compound & symmetry & case & experiment & method & remark & work function [eV] \\
\hline
ReSTe & F-43m & (001) surface, 15.1 Å film & - & DFT-HSE06 & - & 4.8 \\
Zr2IrAuSn2 & R3m & (11-20) surface, 11.3 Å film & - & DFT-PBEsol & - & 4.3 \\
InPb & R$\bar{3}$m, No. 166 & (11$\bar{2}$0) slab, 3.5 Å slab & - & RPBE & - & 3.5 \\
AlSb & - & thin (110)-oriented layer, film thickness ~8 Å & - & DFT-HSE06 & doubtful: this k-mesh is coarse for a metal & 5.1 \\
CdSb$_4$ & P2$_1$/c, No. 14 & (001) slab, 9.1 Å slab & - & DFT-PBE & - & 4.7 \\
TlPb & R$\bar{3}$m, No. 166 & (11$\bar{2}$0) slab, 8.6 Å slab & - & DFT (LDA) & - & 4.0 \\
TaP & P$\bar{6}$m2, No. 187 & (11$\bar{2}$0) slab, 11.5 Å slab & - & WC & - & 4.2 \\
cubic BAs & F$\bar{4}$3m, No. 216 & (110) slab, 5.1 Å slab & - & DFT-PBE & - & 5.5 \\
IrRh$_5$ & C2/m, No. 12 & (100) slab, 13.3 Å slab & - & RPBE & - & 4.7 \\
Mo & - & (001) slab, 4.7 Å slab & work function 4.53 eV (bcc, single crystal, (001) face) & DFT-PBEsol & - & 4.1 \\
TiSi & - & (001) film, about 10 Å thick, with Sn for the outermost Si & - & AM05 & - & 3.7 \\
Pt2GeSi & P21/m & (010) surface, 7.3 Å film & - & DFT-PBEsol & - & 4.8 \\
NaAlGe & P4/nmm, No. 129 & (100) slab, 10.5 Å slab & - & MS2 & - & 3.5 \\
WMoSi$_4$ & Cmme, No. 67 & (110) slab, 5.9 Å slab & - & DFT-PBE & - & 4.8 \\
ZrTiSi$_2$ & Pmn2$_1$, No. 31 & (010) slab, 13.4 Å slab & - & DFT-PBEsol & - & 2.7 \\
TiMo & Cmmm, No. 65 & (010) slab, 4.6 Å slab & - & DFT (LDA) & - & 4.9 \\
Mo2CoS4 & C2/m & (100) surface, 5.6 Å film & - & DFT-PBE & - & 3.9 \\
TiN & - & (001) slab, 6.4 Å slab & TiN (Fm-3m): work function 4.7 eV & DFT-PBE & - & 2.9 \\
antifluorite Ir$_2$P & - & (111) slab, 12.9 Å slab & - & DFT (LDA) & - & 4.7 \\
LuNi$_2$B$_2$C & I4/mmm, No. 139 & (100) slab, 6.9 Å slab & - & DFT-PBE & - & 4.2 \\
CrVP$_2$ & Imm2, No. 44 & (010) slab, 7.9 Å slab & - & DFT-PBE & doubtful & 4.7 \\
CsCl-type RuTi & - & (110) slab, 8.6 Å slab & - & DFT-PBEsol & - & 4.6 \\
Cu & - & (110) slab, 9.0 Å slab & work function 4.48 eV (single crystal, (110) face, photoelectric yield) & PBE+D3 & - & 4.3 \\
NiAg & P$\bar{6}$m2, No. 187 & (11$\bar{2}$0) slab, 9.6 Å slab & - & DFT-PBE & - & 4.3 \\